vdW-DF predicts that ordered Zn0.25Cd0.75O (P-43m) has a Hill shear modulus of 21.78 GPa, a VRH-averaged elastic modulus E of 60.77 GPa, a formation energy referenced to the F-43m phases of ZnO and CdO of 16.70 meV atom⁻¹, a Poisson's ratio (Hill) of 0.395, a polycrystalline P-wave velocity of 4.608 km s⁻¹ and a transverse acoustic velocity v_T in polycrystalline form of 1.920 km s⁻¹.
PBEsol predicts that the platinum nickel silicide PtNiSi2 (Pmn2_1) has a D(E) averaged from about 0.2 eV below to about 0.2 eV above E_F of 0.253 states/eV per atom.
PBE gives a Mo(Ta)⁰ center in intermetallic TaWMo (P3m1) (27-atom cell) a D(E) averaged from about 0.4 eV below to about 0.4 eV above E_F of 0.495 states/eV per atom.
PBEsol gives a film, in (100) orientation, of Al3P2As (about 8 Å thick ({110} on the underlying cubic axes)) an EA of 4.44 eV.
PW91 gives a 2D sheet of BiSbTe3 a valence band maximum below the vacuum level of 5.27 eV.
PBE predicts that the (100) surface of rutile VO2 (P42/mnm) (9.2 Å film) has a surface formation energy of 0.44 J/m^2.
vdW-DF-cx predicts that the (11-20) face of Al4P2S3 (P-6m2) (15.1 Å film) has a D(E) averaged from about 0.2 eV below to about 0.2 eV above E_F of 0.149 states/eV per atom.
PBEsol gives cubic boron antimonide a Hill shear modulus of 86.97 GPa, a VRH-averaged elastic modulus E of 204.8 GPa, an elastic constant C11 of 193.6 GPa, an elastic constant C12 of 61.99 GPa, an elastic constant C44 of 104.8 GPa and a Poisson's ratio (Hill) of 0.177.
MACE-MPA-0 (machine-learned potential) gives the barium strontium titanium oxide Ba2SrTi3O9 (Cmmm) a formation energy per atom of -3.24 eV atom⁻¹.
AM05 gives the aluminum indium gallium telluride AlIn2GaTe4 (I222) a formation energy per atom of -0.15 eV atom⁻¹.
HSE06 gives a sheet of Pt2TeSSe2 (remark: doubtful: it includes the strain energy of another functional's geometry) a ΔE_mix vs. isostructural 2D PtSSe and 2D PtTeSe of -4.022 meV atom⁻¹.
r2SCAN predicts that PdPtSe4 (P21/c) (remark: doubtful: it includes the strain energy of another functional's geometry) has a formation energy referenced to the Pa-3 phases of PdSe2 and PtSe2 of 8.718 meV atom⁻¹.
r2SCAN predicts that a Cu(Mg) center (site 2 of 3) in magnesium zinc oxide Mg5ZnO6 (C2/m) (20% Cu) has a lattice parameter a of 15.36 Å, a length of lattice vector b of 3.005 Å, a lattice parameter c of 5.127 Å, a mean dopant–neighbour distance over the 6 closest atoms of 2.133 Å and a volumetric strain based on volume per atom of 0.633 %.
PBE gives the lithium osmium copper oxide LiOs2CuO6 (R32) a lattice parameter a of 5.171 Å and a lattice parameter c of 13.45 Å.
r2SCAN gives a Va(Ni)⁰ center (site 2 of 2) in cobalt nickel silicide CoNi3Si8 (Cmmm) (24-atom cell, from the pure elements) (remark: doubtful: it includes the strain energy of another functional's geometry) a ΔE_f of 2.82 eV.
PET-OMat-S+D3(BJ) (machine-learned potential) predicts that a Va(N)⁰ center (site 3 of 4) in ordered In0.75Ga0.25N (P3m1) (32-atom cell, from the pure elements) has a ΔE_f of 2.04 eV.
PBE gives Hf substituting for W in tetragonal WSi2 (I4/mmm) (1 in 9) a lattice parameter a of 3.244 Å, a lattice parameter c of 7.940 Å, a mean dopant–neighbour distance over the 10 closest atoms of 2.682 Å and a volumetric strain based on volume per atom of 1.841 %.
PBE+D2 predicts that a S(As) center (next to 4 Al) in GaAl2PAs2 (P3m1) (1 in 8) has a calculated widest DOS gap near the Fermi level E_F of 1.158 eV and a calculated HOMO-LUMO energy gap ΔE_HL of 0.000 eV.
r2SCAN predicts that a Cd(Cu) center in calcium copper phosphide CaCuP (P6_3/mmc) (12.5% Cd) has a lattice parameter a of 4.040 Å, a lattice parameter c of 8.043 Å, a mean dopant–neighbour distance over the 3 closest atoms of 2.473 Å and a volumetric strain based on volume per atom of 3.102 %.
PW91 gives a neutral Mg vacancy in B2 MgAu (Pm-3m) (32-atom cell, Mg-rich) (remark: doubtful: it includes the strain energy of another functional's geometry) a ΔE_f of 1.58 eV.
PBE predicts that the (100) face of CsCNS (Pnma) (11.9 Å film) has a valence band maximum below the vacuum level of 5.33 eV.
HSE06 predicts that CdI2-type hafnium diselenide has a calculated band gap of 0.90 eV. In experiments on it, the band gap is 1.1 eV.
PBE gives a (10-11) film of LaGa2 (about 9 Å thick, with Ag for the outermost Ga) a mean nearest-neighbour (NN) spacing of 2.780 Å, a height difference Δz between the highest and lowest atoms of 6.850 Å and a d_NN between a substituted site and the rest of the film of 2.556 Å.
PBEsol predicts that the (010) surface of Ru2NiAl3 (Cmmm) (12.3 Å film) has a D(E) averaged from about 0.2 eV below to about 0.2 eV above E_F of 0.426 states/eV per atom.
PBE+D2 predicts that Al3NP2 (P3m1) (remark: doubtful: it includes the strain energy of another functional's geometry) has a formation energy per atom of -0.65 eV atom⁻¹.
PBEsol gives a Si(Al) center in C11b Cr2Al (I4/mmm) (1 in 9) a D(E) averaged from about 0.4 eV below to about 0.4 eV above E_F of 0.796 states/eV per atom.
LAK gives a S(N) center (site 5 of 8) in SnGe4SiN8 (Pm) (6.25% S) a calculated widest DOS gap near the Fermi level E_F of 2.190 eV and a calculated HOMO-LUMO energy gap ΔE_HL of 0.000 eV.
PBE gives a film, in (010) orientation, of titanium tin oxide TiSnO4 (about 10 Å thick ({110} on the underlying tetragonal axes), with S for the outermost O) a mean nearest-neighbour (NN) spacing of 2.053 Å, a height difference Δz between the highest and lowest atoms of 10.49 Å and a d_NN between a substituted site and the rest of the film of 2.368 Å.
r2SCAN predicts that the (001) face of ordered Hf0.25Zr0.75O2 (Immm) (6.9 Å film) has a surface formation energy of 0.89 J/m^2.
PBE predicts that cadmium metasilicate (CdSiO3) (R32) has a lattice parameter a of 5.294 Å and a lattice parameter c of 13.04 Å.
PET-OMat-S (machine-learned potential) gives L12 Fe3Pd (Pm-3m) a formation energy per atom of 0.07 eV atom⁻¹.
PBEsol predicts that NaLiO (Pnma) has an ε(0) of 11.3.